PdTe<sub>15</sub>O<sub>31</sub> (P1) by HSE06+D3 → calculated VBM–CBM gap 3.4 eV
ordered Mg<sub>0.5</sub>Hg<sub>0.25</sub>Cd<sub>0.25</sub>Te (R3m) by r2SCAN+rVV10 → calculated VBM–CBM gap 0.9 eV
TlSb (F-43m) by r2SCAN+rVV10 → calculated VBM–CBM gap 0.0 eV
Y2HfO5 (Pnma) by DFT (r2SCAN) → calculated VBM–CBM gap 4.6 eV
HgMn<sub>4</sub>Te<sub>4</sub> (P4/nmm) by hybrid DFT (HSE06) → calculated VBM–CBM gap 1.0 eV
Lu<sub>2</sub>TiTa<sub>2</sub>Ru<sub>10</sub>Sn<sub>5</sub> (I4/mmm) by DFT (r2SCAN) → calculated VBM–CBM gap 0.0 eV
monoclinic ZrO<sub>2</sub> (P2<sub>1</sub>/c) by DFT (r2SCAN) → calculated VBM–CBM gap 4.2 eV; vs observed: band gap 5.5 eV
Zr<sub>12</sub>Ti<sub>3</sub>MnRu<sub>8</sub>O<sub>4</sub> (R-3m) by DFT (r2SCAN) → calculated VBM–CBM gap 0.0 eV
Ruddlesden-Popper Sr<sub>2</sub>TiO<sub>4</sub> by hybrid DFT (HSE06) → calculated VBM–CBM gap 3.5 eV; vs observed: band gap 3.5 eV (powder, UV-Vis against BaSO4)
SrTcO<sub>3</sub> (Cmc2<sub>1</sub>) by hybrid DFT (HSE06) → calculated VBM–CBM gap 2.9 eV
Nb<sub>2</sub>FeCo (P4/nmm) by DFT (r2SCAN) → calculated VBM–CBM gap 0.0 eV
LiSr<sub>2</sub>IO<sub>6</sub> (I4/m) by DFT (r2SCAN) → calculated VBM–CBM gap 3.4 eV
Li<sub>5</sub>AlTc<sub>8</sub>N<sub>16</sub> (C2/m) by r2SCANh → calculated VBM–CBM gap 0.7 eV
Bi<sub>2</sub>IrO<sub>5</sub> (C2/c) by DFT (r2SCAN) → calculated VBM–CBM gap 0.0 eV
V2O5 (Cm) by hybrid DFT (HSE06) → calculated VBM–CBM gap 1.5 eV; vs observed: V2O5 (orthorhombic Pmmn): optical gap 2.11 eV (powder, 300 K, UV-vis diffuse reflectance)
NaBaAlWO6 (P4/nmm) by DFT (r2SCAN) → calculated VBM–CBM gap 3.0 eV